Compound  Space group  Case  Theory  Mean atomic volume [A^3/atom]  lab value
YMgLa2  Fm-3m  -  GGA-PBEsol  31.3  -
AgSn2Te3  Immm  +3% uniaxial strain along [010]  PET-MAD-S 1.6 (machine-learned potential)  30.1  -
TiNiGe  Pnma  +1% uniaxial strain along [010]  MACE-MPA-0 (machine-learned potential)  14.2  -
CaF2-type platinum dialuminide  -  +1.2% uniaxial strain along [111]  HSE  17.2  unstrained PtAl2 (Fm-3m): volume = 17.20 Å³/atom (diffraction)
K4OBr2  I4/mmm  -  optPBE-vdW  31.9  volume = 31.25 Å³/atom (diffraction)
Hf3Cu  P4/mmm  -  GGA-PBEsol  18.9  -
ZrIn2Ga  I4/mmm  -  r²SCAN  20.6  -
TlSeS  P21/c  -  MS-B86bl  31.6  -
CuAsTe  Pnma  -  r2SCAN+rVV10  24.3  -
ordered Sc2Te2.5S0.5  P-1  -  HSE  28.2  -
KSnO3  P4mm  -  GGA-PBEsol  16.5  -
Ti4ZnInN2  P-6m2  -  r²SCAN  13.7  -
Rb2AgRhH6  P-3m1  -3% biaxial strain in the (0001) plane  DFT-LDA  14.2  -
NaLaIn2Cl6  R3  -  optB88-vdW  30.1  -
LaPtGa3  Fmm2  -  GGA-PBEsol  19.6  -
KNaAu2Se2  Amm2  -  vdW-DF  29.2  -